Computed values

Crystal, Space group, System, Method, Remark, Result, expt.
tolbachite (CuCl2), -, -, vdW-DF3-opt2, -, volume 21.3 Å³ per atom, volume = 21.92 Å³/atom (diffraction)
HoFeO3, Pnma, -, LDA, -, volume 9.7 Å³ per atom, volume = 11.22 Å³/atom (diffraction)
ZrGeTe4, Cmc21, on the r2SCAN+rVV10 structure, G0W0 from HSE06, -, calculated band gap 0.88 eV, band gap = 0.5 eV (photoresponse onset)
L10 MnPt, -, -, OFR2, -, volume 14.2 Å³ per atom, volume = 14.66 Å³/atom (diffraction)
orthorhombic Ni4B3, -, -, RPBE, -, volume 8.6 Å³ per atom, volume = 8.36 Å³/atom (diffraction)
L12 FeNi3, "Pm-3m, cubic", -, PBE, -, volume 11.1 Å³ per atom, volume = 11.14 Å³/atom (diffraction)
dioptase (CuSiO3·H2O), -, -, revPBE+D3, -, spin moment of Cu 0.60 μB, -
Co3Al2Si3O12, Ia-3d, -, HSE06+D3, D3 may have made this false, formation energy -2.60 eV per atom, -
Fe2(SeO3)3, P63/m, -, r2SCAN, -, volume 14.3 Å³ per atom, "volume = 14.04 Å³/atom (293 K, diffraction)"
Ba1 Ga4 Se7, "Pc, monoclinic", -, optB88-vdW, -, volume 27.0 Å³ per atom, "volume = 26.01 Å³/atom (93 K, diffraction)"
O4 P1 Tm1, "I41/amd, tetragonal", -, rVV10, -, isotropic shear modulus 70.1 GPa; isotropic Young's modulus 183 GPa; isotropic Poisson's ratio 0.303; elastic constant C11 294 GPa; elastic constant C12 31.6 GPa; elastic constant C13 100 GPa, "Young's modulus = 162 GPa (polycrystal, 98% dense), Poisson's ratio = 0.303 (polycrystal, 98% dense)"
diamond-cubic Ge, Fd-3m, -, r2SCAN+rVV10, -, bulk modulus 74 GPa, bulk modulus = 77 GPa (298 K)
tetragonal BiOBr, P4/nmm, -, PBE, it relaxed far from the starting structure; the highest of several in any direction, LO phonon at Γ 493 cm⁻¹, -
BaFeF4, Cmc21, on the r2SCAN+U structure, HSE06, "on the structure from r²SCAN+U, of the electrons alone, at long wavelengths", refractive index 1.54; birefringence 0.0362, -
Cl1 Tl1, "Pm-3m, cubic", -, r2SCAN+rVV10, -, isotropic shear modulus 13.3 GPa; isotropic Young's modulus 35.0 GPa; isotropic Poisson's ratio 0.317; elastic constant C11 51.1 GPa; elastic constant C12 22.3 GPa; elastic constant C13 22.3 GPa, "shear modulus = 9.24 GPa (CsCl type, 300 K, Hill average from single-crystal constants, ultrasonic pulse), Young's modulus = 24 GPa, Poisson's ratio = 0.33, C11 = 40.3 GPa (cubic, single crystal, 298 K), C12 = 15.3 GPa (single crystal)"
Co1 P1 S3, "C2/m, monoclinic", -, RPBE, it relaxed far from the starting structure, spin moment of Co 0.93 μB, "ordered moment = 3.5 μB (monoclinic layered, single crystal, for Co, 10 K, single-crystal neutron diffraction)"
F2 Pb1, "Fm-3m, cubic", -, rVV10, -, lattice constant a 5.976 Å, "a = 5.94 Å (β, fluorite)"
anatase TiO2, I41/amd, -, rev-vdW-DF2, -, calculated band gap 2.06 eV, band gap = 3.2 eV (anatase)
α-Mn3O4, -, -, revPBE+D3, D3 may have made this false, formation energy -1.62 eV per atom, "formation enthalpy = -329.5 kcal/mol, or -2.041 eV/atom (298 K, solid-electrolyte EMF)"
alpha-Sn, Fd-3m, -, HSEsol, -, bulk modulus 48 GPa, bulk modulus = 42.5 GPa (semiconducting form)
cubic InP, "F-43m, cubic", -, PBE, without LO-TO splitting, highest zone-center phonon 284 cm⁻¹, "highest zone-centre phonon = 304 cm⁻¹ (at room temperature, by Raman scattering, on a single crystal)"
Cl1 Li1 O4, "Pnma, orthorhombic", -, PBEsol, -, volume 12.0 Å³ per atom, "volume = 11.91 Å³/atom (173 K, diffraction)"
iridarsenite (IrAs2), P21/c, -, PBE+D3, -, volume 17.5 Å³ per atom, volume = 17.34 Å³/atom (diffraction)
L12 ZrRh3, "Pm-3m, cubic", -, vdW-DF3-opt2, -, volume 15.2 Å³ per atom, volume = 15.14 Å³/atom (diffraction)
barite-type SrSO4, -, -, r2SCAN+rVV10, -, volume 12.6 Å³ per atom, volume = 12.83 Å³/atom (diffraction)
anti-La2O3-type Mg3Sb2, -, -, HSE06, -, calculated band gap 0.57 eV, band gap = 0.8 eV
crednerite (CuMnO2), -, -, BEEF-vdW, -, elastic constant C33 311 GPa; elastic constant C44 28.9 GPa; elastic constant C66 36.4 GPa, -
Cl1 O1 V1, "Pmmn, orthorhombic", -, PBE, -, formation energy -1.81 eV per atom, formation enthalpy = -607 kJ/mol (298.15 K)
Br2 Mn1, "P-3m1, trigonal", -, vdW-DF-cx, -, formation energy -0.77 eV per atom, "formation enthalpy = -379 kJ/mol (trigonal, 298 K)"
Br2 Mg1, "P-3m1, trigonal", -, optB88-vdW, -, volume 26.9 Å³ per atom, -
cubic spinel CdCr2O4, -, -, "r2SCAN+rVV10, with HSE06's ε∞", -, static dielectric constant 9.8, -
InAlP2, I-42d, -, vdW-DF-cx, -, lattice constant a 5.683 Å; lattice constant c 11.322 Å, -